formula, space group, system, functional, remark, result, observed
Ta2MoN3 (110), "Pmc21, orthorhombic", 8.2 Å thick film, optPBE-vdW, -, electronic density of states near the Fermi level (within about 0.2 eV) 0.423 states/eV per atom, -
Yb2CdS4, "I41/amd, tetragonal", "In_Cd, substitution level 1/4", MACE-MPA-0 (machine-learned potential), -, substitutional energy -1.42 eV, -
HfZrCoSi2, C2/m, "(010) surface, 5.8 Å film", DFT-HSE06, -, theoretical band gap 0.00 eV, -
In3Ga2PSb4 (010), "Imm2, orthorhombic", 8.8 Å thick film, DFT-r2SCAN, -, electron affinity χ 4.34 eV, -
Ta4CN3 (11-20), "P-6m2, hexagonal", 4.4 Å thick film, DFT-r2SCAN, -, surface energy γ 3.35 J/m², -
Pd2ZnIn, "Fm-3m, cubic", -, r²SCAN-L, -, electronic density of states near the Fermi level (within about 0.2 eV) 0.363 states/eV per atom; avg. Fermi velocity v_F 9.845 10⁵ m/s, -
CdZn4S2Se3 (100), "Imm2, orthorhombic", 7.9 Å thick film, DFT-PBEsol, -, surface energy γ 0.41 J/m², -
NbNi2, P63/mmc, "(10-10) surface, 12.3 Å film", HSE03, -, electronic density of states near the Fermi level (within about 0.2 eV) 0.893 states/eV per atom, -
NbV5C4, P4/m, -, r²SCAN-L, -, electronic density of states near the Fermi level (within about 0.4 eV) 0.554 states/eV per atom; enthalpy of mixing ΔH_mix from the P4/mbm end members Nb3C2 and V3C2 92.08 meV per atom, -
AuCu6Sn5, "P-6m2, hexagonal", "Cu_i[0], 36-atom supercell, referenced to the pure elements", DFT (LDA), doubtful: it includes the strain energy of another functional's geometry, ΔE_f -0.97 eV, -
NbRuCu, "I4mm, tetragonal", -, SevenNet-l3i5 (machine-learned potential), -, arithmetic mean of the Voigt and Reuss shear moduli 60.28 GPa; Hill-averaged Young's modulus 164.5 GPa; C11 248.2 GPa; C12 199.9 GPa; C13 163.8 GPa; C33 271.5 GPa, -
Co2Pt2NiAl, -, "(110) film, about 8 Å thick, with Cu for the outermost Al", DFT-PBEsol, -, average nearest-neighbor distance ⟨d_NN⟩ 2.462 Å; out-of-plane distance between the outermost atoms 5.766 Å; minimum distance d_min from a substitution site to any atom in the rest of the slab 2.444 Å, -
Ga7As3Sb4, Cm, "neutral Sb-on-Ga antisite (site 4 of 7), 42-atom cell", optPBE-vdW, doubtful, total spin moment m_s of the cell 0.235 μB; maximum spin magnetic moment on a single atom 0.033 μB, -
Mg3LuSc2N3O3, "C2/m, monoclinic", -, DFT-r2SCAN, -, effective mass of electrons 0.26 m_0, -
CrRu2 (010), "Pnma, orthorhombic", 6.0 Å thick film, DFT-PBEsol, -, surface energy γ 3.10 J/m², -
Pb4S3Se, Fmm2, "neutral Se-on-Pb antisite (next to 4 S and 2 Se), 32-atom cell, from the pure elements", DFT-r2SCAN, -, ΔE_f 2.88 eV, -
Ti5Mn4Cu (110), "P4/mmm, tetragonal", 6.3 Å thick film, PET-OMat-S (machine-learned potential), -, surface energy γ 2.14 J/m², -
Ag2GeS3, "P21/c, monoclinic", -, DFT-r2SCAN, -, formation enthalpy -0.30 eV/atom, "Ag2GeS3 (Cmc21): formation enthalpy = -198 kJ/mol (298 K, EMF)"
ZrSc2RhCu2Al3, "Amm2, orthorhombic", -, DFT-PBEsol, -, atomic volume 16.5 Å3/atom, -
Sr2HfZrO6, P4/m, -, SevenNet-0 (machine-learned potential), -, formation enthalpy -3.34 eV/atom, -
ZrWMoN2, "Cc, monoclinic", "B_i[0], 30-atom supercell, referenced to the pure elements", DFT-r2SCAN, -, ΔE_f 0.45 eV, -
SnI2O6F2, "P21, monoclinic", "freestanding sheet, 1L", HSE06+D3, -, E_vac − E_VBM 8.26 eV, -
YSeO3F (001), "P21/c, monoclinic", 10.6 Å thick film, DFT-HSE06, -, electron affinity χ 2.78 eV, -
germanium monosulfide, "P63mc, hexagonal", "freestanding sheet, 3-layer-thick film", rev-vdW-DF2, doubtful, E_vac − E_VBM 6.33 eV, "GeS (orthorhombic layered, Pnma): ionisation energy = 5.74 eV (XPS)"